DFT results

Task: estimate the HSEsol result for SnAl3LiSb2 (space group Imm2, #44).
Answer: volume 25.7 Å³/atom

Q: What does DD-r²SCANH with spin-orbit coupling give for CdBeSe2 (space group I-42d)?
A: The excess of the least direct gap over the band gap by DD-r2SCANH is 0.00 eV.

Task: estimate the r²SCANh result for MoLa2O6 (space group I-42m, #121) (remark: without LO-TO splitting).
Answer: top optical phonon 974 cm-1

Task: estimate the GGA-PBEsol result for Re2MoB (space group Cmcm, #63).
Answer: energy of formation -0.28 eV/atom

Q: What does the Boltzmann equation for a metal (on r²SCAN's electron-phonon coupling, with PBEsol's spin-orbit correction) give for Bi4Ti (space group P4/mcc, #124)?
A: The mean free path of electrons at 300 K in r2SCAN, with any correction for spin-orbit coupling is 2.4 nm, the phonon-limited resistivity at 300 K in r2SCAN, with any correction for spin-orbit coupling is 120.69 μΩ cm, the resistivity at 300 K of a square wire 8 nm wide in r2SCAN, with any correction for spin-orbit coupling is 76.3 μΩ cm, the Drude lifetime of the electrons at 300 K in r2SCAN, with any correction for spin-orbit coupling is 4.7 fs, the ratio of the highest to the lowest resistivity by direction is 2.90 and the phonon-limited resistivity at 300 K along the best direction is 67.95 μΩ cm.

Q: What does r²SCAN+rVV10 give for PtIn (space group Pm-3m)?
A: The shear modulus is 22 GPa and the Young's modulus is 64 GPa.

Task: estimate the r²SCAN, for the best-conducting or the mean polarisation result for Sn4Sb2Te (space group R-3m, #166) (remark: above a zero of ε1 at 0.33 eV that is too damped to count).
Answer: energy of the lowest plasmon for the best-conducting or the mean polarisation 14.55 eV

Q: What does r²SCAN give for Al2Co4O9 (space group P-3c1, #165)?
A: The energy of formation is -1.95 eV/atom.

Q: What does r²SCAN+rVV10 give for NaAsSeS (space group Cc)?
A: The energy of formation is -0.69 eV/atom.

Task: estimate the r²SCAN, quasi-harmonic to first order result for CrMnSe2 (space group C2/m, #12).
Answer: mean linear thermal expansion at 300 K by r2SCAN 17.9 10⁻⁶/K, mean linear thermal expansion from 300 to 1000 K by r2SCAN 17.7 10⁻⁶/K, mean Grüneisen parameter at 300 K by r2SCAN 1.49 and thermal pressure coefficient at 300 K by r2SCAN 2.99 MPa/K

Q: What does r²SCAN+rVV10 give for Ga3CoNa4O8 (space group R-3m, #166)?
A: The energy of formation is -1.98 eV/atom.

Q: What does r²SCAN give for fcc Cd?
A: The volume is 21.7 Å³/atom.
Experiment gives Cd (P63/mmc) a volume of 21.59 Å³/atom (diffraction).